Calculated properties

In experiments on CuAl (C2/m), the volume is 14.03 Å³/atom (diffraction). Calculations on CuAl (Pmma) with GGA-PBEsol yield a mean atomic volume of 13 Å³/atom.
Measurements on MnAlGe (P4/nmm) at ambient pressure find a volume of 15.15 Å³/atom (diffraction). Calculations on C38-type manganese aluminum germanide (20 GPa) with PET-OMat-S (machine-learned potential) yield a mean atomic volume of 13 Å³/atom.
In the lab, AgAlSe2 (I-42d) shows a volume of 23.83 Å³/atom (diffraction). Calculations on AgAlSe2 (P42/m) with r²SCAN0 yield a mean atomic volume of 30 Å³/atom.
With r²SCAN, we obtain for Co2PdSn4 (R-3m) (+2.25% biaxial strain in the (0001) plane) a mean atomic volume of 19 Å³/atom.
Calculations on Mo2WTiSi4 (Pmm2) with MACE-MPA-0 (machine-learned potential) (remark: doubtful: it relaxed to a cell whose proportions differ from the given one's by over 8%) yield a mean atomic volume of 15 Å³/atom.
With r²SCAN, we obtain for Na2CaMgAs2 (P-4m2) a mean atomic volume of 26 Å³/atom.
With r²SCAN, we obtain for RhPtAl2 (I4/mmm) a mean atomic volume of 14 Å³/atom.
With optPBE-vdW, we obtain for TaCuPtPd (I-4m2) a mean atomic volume of 15 Å³/atom.